{"formula": "tsumoite (bismuth monotelluride)", "lab value": "volume = 33.89 Å³/atom (diffraction)", "xc": "GFN1-xTB (tight binding)", "atomic volume [Å3/atom]": 30.9}
{"formula": "tetragonal Cd3STe2", "sg": "#119", "case": "under biaxial strain of -1% in the (100) plane", "xc": "PET-OMAD-S (machine-learned potential)", "atomic volume [Å3/atom]": 30.5}
{"formula": "orthorhombic ZrSi2O6", "sg": "#21", "xc": "DFT-PBEsol", "atomic volume [Å3/atom]": 17.2}
{"formula": "4H-silicon carbide", "case": "+0.8% strain applied along the [1-100] axis", "lab value": "unstrained SiC (R3m): volume = 10.33 Å³/atom (diffraction)", "xc": "PBE+D3", "atomic volume [Å3/atom]": 10.4}
{"formula": "AlNO4", "sg": "P3221", "xc": "SevenNet-l3i5 (machine-learned potential)", "atomic volume [Å3/atom]": 10.7}
{"formula": "monoclinic Hf2TiN3", "sg": "#12", "xc": "WC", "atomic volume [Å3/atom]": 10.9}
{"formula": "tetragonal Fe (iron)", "sg": "#139", "case": "+0.8% strain applied along the [100] axis", "lab value": "unstrained Fe (Im-3m): volume = 11.76 Å³/atom (298 K, diffraction)", "xc": "DFT-PBE", "atomic volume [Å3/atom]": 10.8}
{"formula": "α-LiH2N", "sg": "I-4", "case": "-4.5% biaxial strain in the (110) plane", "lab value": "unstrained LiH2N (I-4): volume = 8.15 Å³/atom (diffraction)", "xc": "DFT-r2SCAN", "atomic volume [Å3/atom]": 7.3}
{"formula": "alpha-quartz silica", "lab value": "volume = 12.55 Å³/atom (diffraction)", "xc": "DFT-PBEsol", "atomic volume [Å3/atom]": 12.9}
{"formula": "monoclinic NaSb", "sg": "#14", "lab value": "volume = 29.80 Å³/atom (diffraction)", "xc": "DFT-r2SCAN", "atomic volume [Å3/atom]": 29.8}
{"formula": "tetragonal BaCaZr2O6", "sg": "#123", "case": "at p = 6 GPa", "xc": "rigid-ion Morse (force field)", "atomic volume [Å3/atom]": 14.0}
{"formula": "tetragonal ordered Sn0.5Si0.5O2", "sg": "#109", "case": "under biaxial strain of +1.2% in the (001) plane", "xc": "rigid-ion Morse (force field)", "atomic volume [Å3/atom]": 10.4}